First-principles data

When rhombohedral CuPd [No. 166] is calculated with MS-B86bl, the average volume per atom is 13 A^3/atom. Measurements on CuPd (Pm-3m) find a volume of 13.34 Å³/atom (diffraction). When trigonal C4GeMoW2 [No. 156] is calculated with PET-OMat-S (machine-learned potential), the average volume per atom is 13 A^3/atom. When Y2OSeF2 [R-3m] is calculated with PBEsol, the average volume per atom is 15 A^3/atom. We ran HSE06 on rhombohedral ordered GaP0.2As0.2Sb0.6 [No. 160] (+1% uniaxial strain along [11-20]) and found that its average volume per atom is 26 A^3/atom. When delafossite AgAlO2 [No. 166] is calculated with vdW-DF, the average volume per atom is 12 A^3/atom. Experiment gives AgAlO2 (P63/mmc) a volume of 11.09 Å³/atom (diffraction). We ran r2SCAN on ZrMoN [P4/nmm] (at 12 GPa) and found that its average volume per atom is 13 A^3/atom. We ran r2SCAN-L on tetragonal CdPb6S7 [No. 139] and found that its average volume per atom is 26 A^3/atom. We ran PBEsol on In5PN2Sb2 [C2/m] and found that its average volume per atom is 20 A^3/atom. We ran LDA on monoclinic Ag3F7Ti [No. 8] and found that its average volume per atom is 12 A^3/atom. When tetragonal InPS4 [No. 82] (+0.5% uniaxial strain along [001]) is calculated with LDA, the average volume per atom is 22 A^3/atom. Experiment gives unstrained InPS4 (I-4) a volume of 23.87 Å³/atom (diffraction). We ran B1WC on tetragonal InO4P [No. 82] and found that its average volume per atom is 18 A^3/atom. When InO4P (Cmcm) is measured, the volume is 11.75 Å³/atom (diffraction). When triclinic AuCaF5 [No. 2] (+1% biaxial strain in the (001) plane) is calculated with r2SCAN, the average volume per atom is 17 A^3/atom. We ran SevenNet-0 (machine-learned potential) on Cs2SnBrCl3I2 [Fmm2] and found that its average volume per atom is 41 A^3/atom. When rhombohedral Ag2In [No. 160] is calculated with HSE06, the average volume per atom is 20 A^3/atom. When orthorhombic CN4Si2 [No. 41] is calculated with PBEsol, the average volume per atom is 13 A^3/atom. When monoclinic ordered Mg0.25Cd0.25Zn0.5Se0.5S0.5 [No. 5] (-1.5% biaxial strain in the (001) plane) is calculated with PBEsol, the average volume per atom is 23 A^3/atom. We ran PBEsol on tetragonal CuHfSn [No. 129] and found that its average volume per atom is 18 A^3/atom. We ran MACE-MPA-0 (machine-learned potential) on Li3TaO4 [C2/m] (-2% biaxial strain in the (001) plane) and found that its average volume per atom is 9 A^3/atom. In experiments on unstrained Li3TaO4 (C2/c), the volume is 9.39 Å³/atom (diffraction). When rhombohedral ordered Ge0.5Si0.5C [No. 160] (at 10 GPa) is calculated with r2SCAN, the average volume per atom is 11 A^3/atom. We ran LDA on hexagonal LiMg5 [No. 189] and found that its average volume per atom is 21 A^3/atom. When cubic AlAuHf [No. 216] is calculated with PBEsol (remark: doubtful: two programs disagree under PBEsol), the average volume per atom is 20 A^3/atom. When trigonal F6KRhSr [No. 149] (+1.5% biaxial strain in the (11-20) plane) is calculated with SevenNet-l3i5 (machine-learned potential), the average volume per atom is 17 A^3/atom. We ran PET-OMat-S (machine-learned potential) on Nb3Au [Pm-3n] (-1.5% biaxial strain in the (111) plane) and found that its average volume per atom is 18 A^3/atom. Experimentally, unstrained Nb3Au (Pm-3n) has a volume of 17.73 Å³/atom (diffraction). When tetragonal NbPtRu2 [No. 123] is calculated with WC, the average volume per atom is 15 A^3/atom. We ran SevenNet-l3i5 (machine-learned potential) on rhombohedral CsO8RbSrTe2 [No. 160] and found that its average volume per atom is 20 A^3/atom. When ScYN2 [P4/nmm] is calculated with PET-OMAD-S (machine-learned potential), the average volume per atom is 13 A^3/atom. We ran SevenNet-l3i5 (machine-learned potential) on orthorhombic Al2O8PSb [No. 65] and found that its average volume per atom is 9 A^3/atom. When zinc-blende GaSb [F-43m] (+2.4% biaxial strain in the (111) plane) is calculated with PBEsol, the average volume per atom is 29 A^3/atom. When tetragonal Ir4Pd [No. 87] is calculated with HSE06, the average volume per atom is 14 A^3/atom. We ran r2SCAN on Be3ZnSe4 [P-43m] (at 10 GPa) and found that its average volume per atom is 17 A^3/atom. We ran HSE06 on orthorhombic ordered Cd0.5Zn0.5Te [No. 25] and found that its average volume per atom is 32 A^3/atom. When monoclinic ordered In0.5Ga0.5Se [No. 9] is calculated with PBEsol, the average volume per atom is 26 A^3/atom.